{"compound": "2H-AlN", "experimental value": "AlN (F-43m): highest zone-centre phonon 646 cm⁻¹ (film, infrared spectroscopic ellipsometry)", "method": "GGA-PBE", "remark": "without LO-TO splitting", "highest phonon wavenumber at q = 0 (without LO–TO splitting) [cm⁻¹]": 708}
{"compound": "ScInO3", "space_group": "R3c", "method": "CHGNet 0.3.0 (machine-learned potential)", "remark": "without LO-TO splitting", "highest phonon wavenumber at q = 0 (without LO–TO splitting) [cm⁻¹]": 562}
{"compound": "NaAlSi", "space_group": "P4/nmm", "system": "+1.5% uniaxial strain along [001]", "method": "PET-MAD-S 1.6 (machine-learned potential)", "remark": "without LO-TO splitting", "highest phonon wavenumber at q = 0 (without LO–TO splitting) [cm⁻¹]": 399}
{"compound": "orthorhombic ordered Si0.5Ge0.5", "space_group": "Amm2", "system": "biaxially strained by +2.4% in the (100) plane, cell otherwise fixed", "experimental value": "Si0.5Ge0.5 (diamond-type random alloy, Fd-3m): highest zone-centre phonon 490 cm⁻¹ (film, 300 K, Raman scattering)", "method": "PET-MAD-S 1.6 (machine-learned potential)", "remark": "without LO-TO splitting", "highest phonon wavenumber at q = 0 (without LO–TO splitting) [cm⁻¹]": 435}
{"compound": "Ga2AlAsSb2", "space_group": "P3m1", "system": "+1.5% biaxial strain in the (0001) plane, other dimensions held", "method": "GGA-PBEsol", "remark": "without LO-TO splitting", "highest phonon wavenumber at q = 0 (without LO–TO splitting) [cm⁻¹]": 343}
{"compound": "rock salt BaTe", "space_group": "Fm-3m", "method": "RPBE", "remark": "without LO-TO splitting", "highest phonon wavenumber at q = 0 (without LO–TO splitting) [cm⁻¹]": 80}
{"compound": "rhombohedral ordered CdSe0.5Te0.5", "space_group": "R3m", "method": "r²SCAN", "remark": "without LO-TO splitting", "highest phonon wavenumber at q = 0 (without LO–TO splitting) [cm⁻¹]": 173}
{"compound": "orthorhombic Ni2PtPd", "space_group": "Pmmm", "method": "SevenNet-0 (machine-learned potential)", "remark": "without LO-TO splitting", "highest phonon wavenumber at q = 0 (without LO–TO splitting) [cm⁻¹]": 227}
{"compound": "alpha-BaSnP2O8", "method": "r²SCAN", "remark": "without LO-TO splitting", "highest phonon wavenumber at q = 0 (without LO–TO splitting) [cm⁻¹]": 1187}
{"compound": "trigonal Zr4Al2CN", "space_group": "P-3m1", "method": "PET-MAD-S 1.6 (machine-learned potential)", "remark": "without LO-TO splitting", "highest phonon wavenumber at q = 0 (without LO–TO splitting) [cm⁻¹]": 586}
{"compound": "ScNbO4", "space_group": "P-4m2", "method": "GGA-PBEsol", "remark": "without LO-TO splitting", "highest phonon wavenumber at q = 0 (without LO–TO splitting) [cm⁻¹]": 658}
{"compound": "CaZr4O8", "space_group": "R-3m", "method": "SevenNet-0 (machine-learned potential)", "remark": "without LO-TO splitting", "highest phonon wavenumber at q = 0 (without LO–TO splitting) [cm⁻¹]": 434}
{"compound": "tetragonal SrCaNb2O6", "space_group": "P4/mmm", "method": "GGA-PBE", "remark": "without LO-TO splitting", "highest phonon wavenumber at q = 0 (without LO–TO splitting) [cm⁻¹]": 646}
{"compound": "orthorhombic Ca2ZrTiO6", "space_group": "Pmm2", "method": "GGA-PBE", "remark": "without LO-TO splitting", "highest phonon wavenumber at q = 0 (without LO–TO splitting) [cm⁻¹]": 743}
{"compound": "B20 CoSi", "space_group": "P213", "system": "under biaxial strain of +1% in the (001) plane", "experimental value": "unstrained CoSi (P213): highest zone-centre phonon 420 cm⁻¹ (single crystal, infrared reflectivity)", "method": "GFN1-xTB (tight binding)", "remark": "without LO-TO splitting", "highest phonon wavenumber at q = 0 (without LO–TO splitting) [cm⁻¹]": 405}
{"compound": "CrAl3", "space_group": "Pm-3m", "method": "GGA-PBEsol", "remark": "without LO-TO splitting", "highest phonon wavenumber at q = 0 (without LO–TO splitting) [cm⁻¹]": 366}
{"compound": "CsCl-type AlCo", "method": "r²SCAN", "remark": "without LO-TO splitting", "highest phonon wavenumber at q = 0 (without LO–TO splitting) [cm⁻¹]": 351}
{"compound": "In3CuS3Te2", "space_group": "P-62m", "method": "GGA-PBEsol", "remark": "without LO-TO splitting", "highest phonon wavenumber at q = 0 (without LO–TO splitting) [cm⁻¹]": 371}
{"compound": "orthorhombic NbW3Si8", "space_group": "Cmmm", "method": "MACE-MPA-0 (machine-learned potential)", "remark": "without LO-TO splitting", "highest phonon wavenumber at q = 0 (without LO–TO splitting) [cm⁻¹]": 410}
{"compound": "InAlSb2", "space_group": "R3m", "system": "+6.75% shear strain between [1-100] and [0001]", "method": "PET-OMat-S (machine-learned potential)", "remark": "without LO-TO splitting", "highest phonon wavenumber at q = 0 (without LO–TO splitting) [cm⁻¹]": 293}
{"compound": "chalcopyrite ZnSiAs2", "system": "under biaxial strain of -2% in the (001) plane", "method": "GGA-PBEsol", "remark": "without LO-TO splitting", "highest phonon wavenumber at q = 0 (without LO–TO splitting) [cm⁻¹]": 401}
{"compound": "rhombohedral GaAlAsSb", "space_group": "R3m", "system": "applied [0001]–[1-100] shear of +6.75%", "method": "GGA-PBEsol", "remark": "without LO-TO splitting", "highest phonon wavenumber at q = 0 (without LO–TO splitting) [cm⁻¹]": 350}
{"compound": "orthorhombic Hf2Nb3CN4", "space_group": "Immm", "method": "PET-OMAD-S (machine-learned potential)", "remark": "without LO-TO splitting", "highest phonon wavenumber at q = 0 (without LO–TO splitting) [cm⁻¹]": 678}
{"compound": "orthorhombic Na2NiO2", "space_group": "Immm", "system": "under uniaxial strain of +3% in the [100] direction", "method": "DFT-LDA", "remark": "without LO-TO splitting", "highest phonon wavenumber at q = 0 (without LO–TO splitting) [cm⁻¹]": 610}